Computed values

## double perovskite Sr2NiIrO6 [P21/c]
r2SCAN+U results
electron effective mass: 3.60 electron masses

## ordered CuAlSe1.5S0.5 [C2]
r2SCAN results
electron mass (at 7° from the normal to the bc plane): 0.18 m_e
electron mass (at 7° from c): 0.19 m_e
electron mass (along b): 0.20 m_e

## SrPt2Ga [R-3m]
r2SCAN results
mean Bader charge (Sr): 1.37 e
mean Bader charge (Pt): -0.94 e
mean Bader charge (Ga): 0.51 e

## Mg6RhAg2 [P-3m1]
r2SCAN results
resistivity times mean free path along worst axis: 12.1 ×10⁻¹⁶ Ω m²

## L12 Ni3Pd
r2SCAN with spin–orbit coupling results
spin magnetisation: 0.68 T
experiment: Ni0.75Pd0.25 (alloy, Fm-3m): saturation moment per atom = 0.59 μB

## Ba3RhAg [P21/m]
r2SCAN results
resistivity times mean free path along worst axis: 66.3 ×10⁻¹⁶ Ω m²

## BaAg3Sb2 [P-3m1], 121Sb Mössbauer spectroscopy
r2SCAN+rVV10 results
isomer shift against InSb (Sb): 0.24 mm/s
quadrupole coupling (Sb): 2.02 mm/s
field gradient Vzz (Sb): -4.61 ×10²¹ V/m²
field gradient's asymmetry (Sb): 0.00

## ordered TiFeRhIn0.5Ga0.5 [P-4m2]
r2SCAN results
states at the Fermi level per eV per atom of its element (Ti 3d): 0.35
states at the Fermi level per eV per atom of its element (Fe 3d): 0.59
states at the Fermi level per eV per atom of its element (Rh 4d): 0.27
states at the Fermi level per eV per atom of its element (In 5s): 0.012
states at the Fermi level per eV per atom of its element (In 5p): 0.15
states at the Fermi level per eV per atom of its element (Ga 4s): 0.014

## BaSrIrSi [R3m]
r2SCAN+rVV10 results
states at the Fermi level: 0.89 per eV per atom

## GdMoN3 [C2/c]
r2SCAN results
mean Bader charge (Gd): 2.05 e
mean Bader charge (Mo): 2.24 e
mean Bader charge (N): -1.43 e

## Sc2MgIn9 [P4/mmm]
r2SCAN results
resistivity times mean free path along worst axis: 12.5 ×10⁻¹⁶ Ω m²

## CaCu2Zn4 [I4/mmm]
r2SCAN results
width of hyperbolic range: 0.00 eV
mean interband ε2 from 800 to 2500 nm: 48